DFT results

## copper monosulfide in P42/mmc, no. 131, ε_[110] = -1.5%, uniaxial
PBE+D4 results
volume per atom: 18 Å3/atom
measured: unstrained CuS (P63/mmc): volume = 17.04 Å³/atom (diffraction)

## K2SeBr6 in Fm-3m
DFT-LDA results
remark: doubtful
harmonic average of the effective mass of holes over crystal directions: 0.827 m_e

## Ge2BiSbS5 in Cm, no. 8
HSE03 results
computed direct gap E_g,dir: 0.420 eV

## Ni6HfGe3Si3 in P-6m2, no. 187, -0.75% biaxial strain parallel to (0001)
DFT (PBEsol) results
(0001) out-of-plane strain: 0.421 %

## rock-salt InN in Fm-3m
BLYP results
formation energy per atom: 0.5 eV atom⁻¹
measured: InN (P63mc): formation enthalpy = -17 kJ/mol

## HfSeTe, 2D sheet, cell parameters taken from MoSeTe
r2SCAN meta-GGA results
workfunction: 4.5 eV

## Al2YLaO6 in I-42m, no. 121, (001) biaxial strain, ε_∥ = -3%, ε_⊥ = 0
DFT (PBE) results
m_e*: 0.63 m_e

## ZrHfBaCaO6 in Pm, no. 6, ε_[100] = +2%, uniaxial
r2SCAN meta-GGA results
m_e*: 0.71 m_e

## AgMn in R-3m, no. 166
DFT (PBE) results
remark: not the ground state
density of states N(E) averaged over approximately E_F ± 0.2 eV: 0.639 states/eV per atom
avg. Fermi velocity v_F: 4.656 10⁵ m/s
spin polarisation near the Fermi level: -50.74 %
largest atomic spin magnetic moment: 3.974 Bohr magnetons

## CrW3O12 in P4, no. 75
DFT (PBEsol) results
density ρ: 6.293 g/cm³
average nearest-neighbor distance: 1.781 Å
lattice constant a: 5.152 Å
lattice constant c: 7.909 Å
average of the 5 shortest interatomic distances from the Cr site: 1.758 Å

## Ni2GeSi in P21/m, no. 11, +2% biaxial strain parallel to (001)
DFT (PBEsol) results
density of states N(E) averaged over approximately E_F ± 0.4 eV: 0.279 states/eV per atom
E_strain: 7.982 meV atom⁻¹
average in-plane normal stress (+ tensile, − compressive): 4.845 GPa

## SnCSi in Cm, no. 8
DFT (PBEsol) results
formation energy per atom: 0.5 eV atom⁻¹